DFT results

Crystal	Space group	System	Theory	Remark	Result	observed
(11$\bar{2}$0) NiTiSi$_4$ surface	R$\bar{3}$m, rhombohedral	film thickness 7.3 Å	DFT-PBEsol	-	density of electronic states g(E) within roughly 0.2 eV on either side of the Fermi level 0.483 states/eV per atom	-
AsSbSTe$_2$	-	neutral point defect Vac$_{S}$ in a sheet, +1.5% in-plane biaxial strain, 35-atom supercell	HSE06@PBE	doubtful	ionisation energy 5.15 eV	-
NbTaS$_2$Se$_2$	Cm, monoclinic	sheet, 2L	DFT-PBEsol	-	density of electronic states g(E) within roughly 0.2 eV on either side of the Fermi level 0.695 states/eV per atom	-
thortveitite-type Mg$_2$As$_2$O$_7$	-	-	DFT-PBEsol	-	computed band gap 3.12 eV	-
(110) NiPdGe$_2$ surface	Pmm2, orthorhombic	film thickness 7.3 Å	DFT-PBE	doubtful	density of electronic states g(E) within roughly 0.2 eV on either side of the Fermi level 0.474 states/eV per atom	-
(10$\bar{1}$0) MoVN$_2$ surface	P$\bar{3}$m1, trigonal	film thickness 9.6 Å	DFT-PBE	doubtful: it includes the strain energy of another functional's geometry	surface energy γ 2.06 J/m²	-
MoW$_3$S$_8$	Pmm2, orthorhombic	point defect As$_{S}$ (site 1 of 4), 1/16 substitution	optB88-vdW	-	computed widest band gap in the vicinity of the Fermi level 0.637 eV; computed HOMO-LUMO energy gap ΔE$_{HL}$ 0.000 eV	Mo0.25W0.75S2 (alloy, P63/mmc): band gap = 2.27 eV (1 layer, 300 K, scanning tunnelling spectroscopy)
WTiN	P3m1, trigonal	-	DFT-PBEsol	-	bulk elastic modulus 274 GPa	-
β-brass (CuZn)	Pm-3m	(110) surface, 8.2 Å film	PET-OMat-S (machine-learned potential)	-	surface energy γ 1.10 J/m²	-
Bi$_3$SbTe$_6$	Cm, monoclinic	sheet, 1 monolayer	DFT-r2SCAN	doubtful	ionisation energy 5.44 eV	-
KCrF3	C2/m	-	vdW-DF-cx+U	-	max. atomic spin moment m$_s$ 3.858 μB	ordered moment = 3.34 μB (monoclinic perovskite (I112/m), for Cr, 10 K, neutron powder diffraction)
CdSe	-	(10-10) film, approximately 15 Å thick, with S on the outermost Se sites	DFT-HSE06	-	ionisation energy 6.37 eV	-
(10$\bar{1}$0) hcp Ru surface	-	film thickness 11.6 Å	AM05	doubtful: it includes the strain energy of another functional's geometry	surface energy γ 3.54 J/m²	-
Ga$_2$InScO$_6$	R3, rhombohedral	point defect N$_{O}$ (site 2 of 2), doped with 16.7% nitrogen	DFT-PBE	-	net spin magnetization integrated over the cell 1 μB; max. atomic spin moment m$_s$ 0.281 μB	-
TiPd2PtSi3Ge	Pm	-	DFT-PBE	-	density of electronic states g(E) within roughly 0.4 eV on either side of the Fermi level 0.528 states/eV per atom	-
Ge$_2$SSe	Pmc2$_1$, orthorhombic	sheet, 1 monolayer	DFT (LDA)	-	ionisation energy 5.02 eV	Ge2SSe (alloy, Pnma): ionisation energy = 5.6 eV (XPS)
CsGeCl$_3$	R3m, rhombohedral	-	DFT-HSE06	-	computed band gap 2.05 eV	-
(001) CsI$_3$ surface	Pnma, orthorhombic	film thickness 5.2 Å	DFT-PBE	-	ionisation energy 6.09 eV	-
Sc5InN6	Cmmm	-	DFT-PBE	-	G$_{Hill}$ 136.9 GPa; isotropic Young's modulus in the Voigt–Reuss–Hill (VRH) scheme 331.7 GPa	-
W	Im-3m	(110) surface, 4.5 Å film	DFT-PBE	-	surface energy γ 3.11 J/m²	W (Im-3m): mean surface energy = 2.9 J/m²
Rh$_2$YGe$_2$	I4/mmm, tetragonal	-	rev-vdW-DF2	-	density of electronic states g(E) within roughly 0.2 eV on either side of the Fermi level 0.490 states/eV per atom	-
(100) Sn$_2$Ag$_2$Sr surface	I4/mmm, tetragonal	film thickness 4.6 Å	DFT-PBE	-	work function 3.79 eV	-
Ni$_2$Sr$_2$SiGe	Pmm2, orthorhombic	-	DFT-r2SCAN	-	density of electronic states g(E) within roughly 0.4 eV on either side of the Fermi level 0.774 states/eV per atom	-
(010) MoP$_2$ surface	Cmc2$_1$, orthorhombic	film thickness 16.7 Å	vdW-DF2	doubtful: it includes the strain energy of another functional's geometry	surface energy γ 0.99 J/m²	-
TiCs$_2$BrI$_4$Cl	Cm, monoclinic	-	DFT (LDA)	-	⟨d$_{NN}$⟩ for I 2.734 angstrom; ⟨d$_{NN}$⟩ for Cl 2.281 angstrom	-
AlGaN$_2$	R3m, rhombohedral	neutral point defect Ga$_{Al}$, supercell size: 28 atoms, reference: pure elements	BLYP	doubtful: it includes the strain energy of another functional's geometry	E$_{form}$ 2.53 eV	-
(11$\bar{2}$0) TaCuO$_3$ surface	R$\bar{3}$c, rhombohedral	film thickness 7.8 Å	DFT-PBEsol	-	E$_{vac}$ − E$_{CBM}$ 4.36 eV	-
GaAl$_3$O$_6$	Cm, monoclinic	neutral point defect Vac$_{Al}$ (site 2 of 3), supercell size: 30 atoms, reference: pure elements	DFT-r2SCAN	-	E$_{form}$ 12.73 eV	-
Ti$_2$HfN$_3$	P$\bar{3}$m1, trigonal	-	vdW-DF	-	density of electronic states g(E) within roughly 0.2 eV on either side of the Fermi level 0.352 states/eV per atom	-
GeBi2Se2Te2	R3m	sheet, 1 layer	HSEsol	-	computed direct gap E$_g$,dir 1.317 eV	-
Li3Ag2	P4/mmm	(110) surface, 8.9 Å film	DFT-r2SCAN	-	work function 3.36 eV	-
MoSe2	-	sheet	DFT-HSE06	-	ionisation energy 5.71 eV	-